Calculated properties

We ran vdW-DF2 on Al$_5$As$_4$Sb (I$\bar{4}$) and found that its effective mass of electrons is 0.07 m_e.
When Cs3Au2I (C2/m) (C2/m order) is calculated with PET-MAD-S 1.6 (machine-learned potential), the cell volume per atom is 50.5 Å³ per atom.
When Zr6AlCrO2 (Amm2) (at 8 GPa) is calculated with DFT-r2SCAN, the longest Zr–neighbour distance in the first coordination sphere is 2.324 Å and the (V − V$_0$)/V$_0$ is -4.865 %.
We ran GFN1-xTB (tight binding) on CuPt-ordered Ga$_2$PAs (R3m) (remark: without LO-TO splitting) and found that its top zone-centre optical mode is 303 cm^-1.
When CdBr2 (I-42d) is calculated with DFT-PBEsol, the cell volume per atom is 34.1 Å³ per atom.
When Sr$_4$TeSe$_3$ (I4/mmm) is calculated with AM05 (remark: doubtful: it includes the strain energy of another functional's geometry), the E$_{form}$ is -1.92 eV per atom.
When In$_2$SeS (R3m) is calculated with r2SCAN+D3(BJ), the effective mass of electrons is 0.15 m_e.
When CoNi$_5$ (C2/m) ((001) biaxial strain, ε = +2%) is calculated with r2SCAN-L, the electronic density of states near the Fermi level (within about 0.2 eV) is 1.146 states/eV per atom, the spin polarization near E$_F$ is -73.23 % and the largest local spin magnetic moment μ$_{spin}$ is 1.784 μ_B.
When Ca$_5$In$_4$Al (P4/mmm) is calculated with r2SCAN+SOC, the E$_{form}$ is -0.50 eV per atom.
We ran DFT-PBEsol on NaEuAg$_2$Cu$_2$Ge$_4$ (C222) and found that its cell volume per atom is 18.5 Å³ per atom.
When a two-dimensional (2D) nanosheet of PuCl$_3$ is calculated with HSE12, the net magnetization is 1.25 Bohr magnetons per atom.
We ran DFT-r2SCAN on TiRu$_2$RhAl$_2$ (P4mm) and found that its density is 8.220 g/cc, its average nearest-neighbor distance is 2.586 Å, its unit-cell parameter a is 3.024 Å, its unit-cell parameter c is 8.988 Å and its average Ti-site bond length (14 nearest neighbors) is 2.801 Å.
We ran r2SCAN+rVV10 on Sr$_3$PbH$_2$ (Cmcm) and found that its cell volume per atom is 27.0 Å³ per atom.
We ran r2SCAN+D3(BJ) on C7H6N4O (P-1) and found that its E$_{form}$ is 0.07 eV per atom.
When MoCo$_4$Pt (F$\bar{4}$3m) (+3% biaxial strain in (001), no Poisson relaxation) is calculated with DFT-PBEsol (remark: doubtful), the net magnetization is 0.71 Bohr magnetons per atom.
When Cu4I3Cl (P-43m) is calculated with GLLB-SC, the effective mass of electrons is 0.21 m_e.
When AsTe (Fm-3m) (+2.4% shear strain between [001] and [110]) is calculated with PET-OMat-S (machine-learned potential), the strain energy is 0.466 meV atom⁻¹ and the shear stress σ$_s$ is 0.234 GPa.
When HfInTe$_2$ (R$\bar{3}$m) is calculated with DFT-r2SCAN, the calculated band gap is 0.00 eV.
We ran HSE06@PBE on KLaHf$_2$O$_6$ (Amm2) and found that its calculated band gap is 5.48 eV.
When Mn3Sn2 (Pnma) (+3.6% shear strain between [100] and [010]) is calculated with DFT-HSE06, the electronic density of states near the Fermi level (within about 0.4 eV) is 0.347 states/eV per atom, the spin polarization near E$_F$ is -10.16 % and the largest local spin magnetic moment μ$_{spin}$ is 4.372 μ_B. As measured, unstrained Mn3Sn2 (Pnma) has an ordered moment of 2.3 μB (powder, for Mn, neutron diffraction at low temperature).
We ran DFT-PBEsol on Ba$_3$SiO (Pm$\bar{3}$m) and found that its bulk modulus B is 43 GPa.
When macedonite (PbTiO$_3$) is calculated with DFT-r2SCAN, the calculated minimum direct band gap is 3.152 eV.
When Ta6PdGa (Pm-3) is calculated with MS-B86bl, the cell volume per atom is 17.0 Å³ per atom.
When Ti$_2$Ta$_5$ (I4/mmm) ((100) biaxial strain, ε = -3.6%) is calculated with DFT-PBEsol, the electronic density of states near the Fermi level (within about 0.2 eV) is 1.617 states/eV per atom, the strain energy is 28.46 meV atom⁻¹ and the mean biaxial stress (tension positive) is -6.402 GPa.
We ran optPBE-vdW on Ni5Ge (Cmme) (no spin) (remark: doubtful: it includes the strain energy of another functional's geometry) and found that its energy with respect to the ferromagnetically initialized state is 2.66 meV per Ni atom.
We ran r2SCAN+rVV10 on MgCoNi$_3$O$_8$ (R$\bar{3}$m) (+3% biaxial strain in (11$\bar{2}$0), no Poisson relaxation) and found that its electronic density of states near the Fermi level (within about 0.4 eV) is 0.656 states/eV per atom, its strain energy is 14.86 meV atom⁻¹ and its mean biaxial stress (tension positive) is 7.548 GPa.
When NiBiF5 (C2/c) (spins parallel) is calculated with DFT-r2SCAN, the net magnetization is 0.29 Bohr magnetons per atom.
We ran DFT (LDA) on C$_{28}$H$_{12}$F$_4$N$_4$O$_2$S$_2$ (P$\bar{1}$) (remark: doubtful: the gap is so narrow that the bands may be inverted) and found that its effective mass of electrons is 1.70 m_e.
When TaPd2Cu (P4/mmm) is calculated with PET-OMat-S (machine-learned potential), the bulk modulus B is 173 GPa.
When Sr$_2$Ag$_2$PtO$_2$Se$_2$ (I4/mmm) is calculated with PET-OMat-S (machine-learned potential), the elastic stiffness coefficient c$_{44}$ is 19.79 GPa, the ν (Hill average) is 0.320, the polycrystalline P-wave velocity is 3.852 km/s, the transverse wave speed c$_T$ in a polycrystalline solid is 1.981 km/s and the Debye temperature from elastic constants is 244.6 K.
When Bi$_2$Se$_3$ (R$\bar{3}$m) is calculated with SCAN, the calculated band gap is 0.00 eV. As measured, it has a band gap of 0.22 eV (rhombohedral tetradymite, 10 K, luminescence).
We ran EV93 on K$_2$BaMnV$_2$O$_8$ (P$\bar{3}$m1) ((11$\bar{2}$0) biaxial strain, ε = -1%) and found that its effective mass of electrons is 1.86 m_e.